DFT results

| formula | space group | system | method | remark | result | measured |
|---|---|---|---|---|---|---|
| Mn3Rh2Se8 | C2/m | Fe substituting for Mn (site 1 of 2), 1 in 6 | DFT-PBEsol | not the ground state | substitutional energy 0.68 eV | - |
| monoclinic Cd5 Hg1 Se4 Te2 | Cm | bismuth substituting for tellurium (BiTe) (next to 3 Cd and 1 Hg), substitution level 1/6 | PBEsol+D3(BJ) | doubtful: it includes the strain energy of another functional's geometry | substitutional energy 1.63 eV | - |
| orthorhombic Ga2 Se2 Sr1 Te2 | Cccm | antimony substituting for selenium (SbSe), substitution level 1/8 | TPSSh | - | calculated largest E_g near the Fermi energy 0.902 eV; calculated HOMO-LUMO gap 0.902 eV; total magnetization of the cell 1 Bohr magnetons; highest spin magnetic moment among all atomic sites 0.447 Bohr magnetons | - |
| tetragonal Mo1 Pd7 | I4/mmm | - | DFT (r2SCAN) | - | a-axis length 3.919 Å; c-axis length 15.51 Å; calculated density 11.72 g/cc; average nearest-neighbour interatomic distance 2.723 Å; minimum interatomic distance 2.707 Å | - |
| La8SbP3Te4 | R-3m | Se substituting for P, 1 in 6 | vdW-DF | - | D(E) averaged from about 0.4 eV below to about 0.4 eV above E_F 0.477 states/eV per atom | - |
| tetragonal Fe1 Ge1 Sc1 | I4/mmm | - | hybrid DFT (HSE06) | - | D(E) averaged from about 0.2 eV below to about 0.2 eV above E_F 0.354 states/eV per atom; spin polarization near E_F -48.70 %; highest spin magnetic moment among all atomic sites 2.229 Bohr magnetons | Fe1 Ge1 Sc1 (hexagonal Fe2P-type, P-62m): ordered moment 0.53 μB (single crystal, for Fe, 4 K, single-crystal neutron diffraction) |
| Hf1 S6 Ti1 Zr1 | - | chlorine substituting for sulfur (ClS) (next to 2 Hf and 1 Zr) in a sheet, 3.33% Cl doping | DFT (LDA) | - | total magnetization of the cell 0.977 Bohr magnetons; highest spin magnetic moment among all atomic sites 0.238 Bohr magnetons | - |
| cubic Mo13 Nb3 | Pm-3m | titanium substituting for molybdenum (TiMo) (site 3 of 4), substitution level 1/26 | MACE-MPA-0 (machine-learned potential) | - | substitutional energy -0.42 eV | - |